Computed values

compound	symmetry	case	theory	cell volume per atom [Å³ per atom]	observed
LaLuO3	P63/mmc	-	r²SCAN+rVV10	16.1	-
hafnium mononitride (HfN)	No. 225	at 9 GPa	PET-OMat-S (machine-learned potential)	11.3	HfN (Fm-3m) at ambient pressure: volume = 11.53 Å³/atom (diffraction)
Hg3 Pb1 Se1 Te3	No. 123	at 1.5 GPa	PBEsol	26.9	-
Al1 As4 Ga1 In2	No. 156	-	PBEsol	25.4	-
As3 Mn3 V1	No. 12	-	PBE	15.0	-
rutile-type silicon dioxide	-	-	SCAN	7.8	volume = 7.76 Å³/atom (diffraction)
Cd2 Hg1 Mg1 Se4	No. 25	+1.5% uniaxial strain along [010]	PBE	29.4	-
Al4 O8 Sn1	No. 12	-0.75% biaxial strain in the (001) plane	rigid-ion Morse (force field)	10.1	-
collinsite (Ca2MgH4P2O10)	-	-	PBEsol	9.7	volume = 9.77 Å³/atom (diffraction)
LaNiGa2	Cmmm	-	LAK	20.7	-
HfZr3C3N	R3m	+1.6% biaxial strain in the (0001) plane	PET-OMAD-S (machine-learned potential)	12.6	-
RbC8	Fddd	+2.4% uniaxial strain along [010]	PBE	13.7	-